crystal	space group	system	theory	remark	result	experiment
ordered CuGaSe<sub>1.5</sub>Te<sub>0.5</sub>	C2	In<sub>Ga</sub>, site fraction 1/8	M06	-	theoretical largest energy gap near the Fermi level 1.791 eV; theoretical electronic gap between occupied and empty levels 1.791 eV	-
potassium hexahydridosilicate	Fm-3m	neutral V<sub>Si</sub>, 36-atom supercell	DFT-HSE06	-	theoretical largest energy gap near the Fermi level 3.030 eV; theoretical electronic gap between occupied and empty levels 3.030 eV	-
Rb2TeN2	C2/c	O substituting for N, 1 in 12	DSH	-	theoretical largest energy gap near the Fermi level 2.974 eV; theoretical electronic gap between occupied and empty levels 2.974 eV; net μ<sub>spin</sub> per cell 1 μ_B; highest spin magnetic moment among all atomic sites 0.401 μ_B	-
LiCl<sub>2</sub>	P-1	neutral Cl<sub>Li</sub>, 24-atom supercell	GW (G0W0 from HSE06)	-	theoretical largest energy gap near the Fermi level 4.981 eV; theoretical electronic gap between occupied and empty levels 4.981 eV	-
LiAlSe2	I-42d	-	ωB97X	-	theoretical largest energy gap near the Fermi level 8.410 eV; theoretical electronic gap between occupied and empty levels 8.410 eV	LiAlSe2 (Pna21): band gap = 3.6 eV (powder, optical band gap)
ferroelectric LiTaO3	R3c	Pb substituting for Ta, 1 in 8	DFT-r2SCAN	-	theoretical largest energy gap near the Fermi level 3.085 eV; theoretical electronic gap between occupied and empty levels 0.000 eV	undoped LiTaO3 (R3c): band gap = 4.7 eV
α-germanium telluride	R3m	Sn<sub>Ge</sub>, site fraction 1/27	HSE12	-	theoretical largest energy gap near the Fermi level 0.965 eV; theoretical electronic gap between occupied and empty levels 0.965 eV	undoped GeTe (R3m): optical gap = 0.8 eV (crystalline, approximate absorption edge, probably Burstein-shifted above the true gap)
CaPdF4	I4/mcm	-	GW (G0W0 from r²SCAN)	doubtful	theoretical largest energy gap near the Fermi level 4.733 eV	-
La2W2O9	P-1	Ti substituting for La (site 1 of 2), 1 in 4	r²SCAN+D3(BJ)	doubtful	theoretical largest energy gap near the Fermi level 2.561 eV	-
ordered RbMg<sub>0.5</sub>Zn<sub>0.5</sub>F<sub>3</sub>	P4/mmm	Ga<sub>Zn</sub>, site fraction 1/4	evGW@r²SCAN	-	theoretical largest energy gap near the Fermi level 5.709 eV; theoretical electronic gap between occupied and empty levels 3.953 eV	-
Cs<sub>2</sub>PaF<sub>7</sub>	C2/c	neutral Li<sub>i</sub>, 40-atom supercell	DFT-HSE06	-	theoretical largest energy gap near the Fermi level 5.756 eV; theoretical electronic gap between occupied and empty levels 0.226 eV; net μ<sub>spin</sub> per cell 1 μ_B; highest spin magnetic moment among all atomic sites 0.630 μ_B	-
Rb<sub>2</sub>PdH<sub>4</sub>	I4/mmm	Cs<sub>Rb</sub>, site fraction 1/8	HISS	-	theoretical largest energy gap near the Fermi level 4.300 eV; theoretical electronic gap between occupied and empty levels 4.300 eV	-
Mg2CuTeO6	P1, #1	neutral O vacancy (site 1 of 6), supercell of 30 atoms	PBEsol0	doubtful	theoretical largest energy gap near the Fermi level 2.991 eV	-
LiNbO3-type magnesium titanate	-	Pt<sub>Ti</sub>, site fraction 1/8	B1WC	-	theoretical largest energy gap near the Fermi level 3.521 eV; theoretical electronic gap between occupied and empty levels 3.521 eV	undoped MgTiO3 (geikielite, R-3): band gap = 3.7 eV
YSiTe<sub>3</sub>	P-31m	Sb<sub>Te</sub>, site fraction 1/18	HSE06+D3(BJ)	doubtful	theoretical largest energy gap near the Fermi level 0.643 eV	-
ordered Mg<sub>0.125</sub>Zn<sub>0.875</sub>O	R3m	-	DFT-HSE06	-	theoretical largest energy gap near the Fermi level 2.576 eV; theoretical electronic gap between occupied and empty levels 2.576 eV	-
ordered CsLaS<sub>0.5</sub>Se<sub>1.5</sub>	P3m1	I<sub>Se</sub> (site 3 of 3), site fraction 1/12	DFT-HSE06	-	theoretical largest energy gap near the Fermi level 2.847 eV; theoretical electronic gap between occupied and empty levels 0.000 eV	-
orthorhombic iron disilicide	-	Tl<sub>Si</sub> (site 1 of 2), site fraction 1/16	optB88-vdW	-	theoretical largest energy gap near the Fermi level 0.290 eV; theoretical electronic gap between occupied and empty levels 0.000 eV	undoped FeSi2 (β, Cmce): band gap = 0.85 eV (direct, approximate)
In<sub>4</sub>Ga<sub>3</sub>P<sub>6</sub>As	R3m	Sb<sub>P</sub> (site 1 of 6), site fraction 1/18	DFT-HSE06	-	theoretical largest energy gap near the Fermi level 1.050 eV; theoretical electronic gap between occupied and empty levels 1.050 eV	-
LaBiO<sub>2</sub>Te	I4mm	Ge<sub>Bi</sub>, site fraction 1/5	DFT-HSE06	-	theoretical largest energy gap near the Fermi level 1.739 eV; theoretical electronic gap between occupied and empty levels 0.000 eV	-
titanium trisulfide	P2<sub>1</sub>/m	-	HSE06+D3(BJ)	-	theoretical largest energy gap near the Fermi level 1.096 eV; theoretical electronic gap between occupied and empty levels 1.096 eV	band gap = 1.3 eV
Ga<sub>2</sub>AlSb<sub>3</sub>	Pmm2	Mg<sub>Ga</sub> (site 2 of 3), 12.5% Mg doping	DFT-HSE06	-	theoretical largest energy gap near the Fermi level 0.786 eV; theoretical electronic gap between occupied and empty levels 0.000 eV	-
LiAgGa<sub>2</sub>S<sub>4</sub>	I-4	Au<sub>Ag</sub>, site fraction 1/4	DFT-HSE06	-	theoretical largest energy gap near the Fermi level 2.877 eV; theoretical electronic gap between occupied and empty levels 2.877 eV	-
Y<sub>3</sub>MoO<sub>6</sub>	R-3	Ti<sub>Y</sub>, 8.33% Ti doping	DFT-r2SCAN	doubtful	theoretical largest energy gap near the Fermi level 0.828 eV; theoretical electronic gap between occupied and empty levels 0.828 eV	-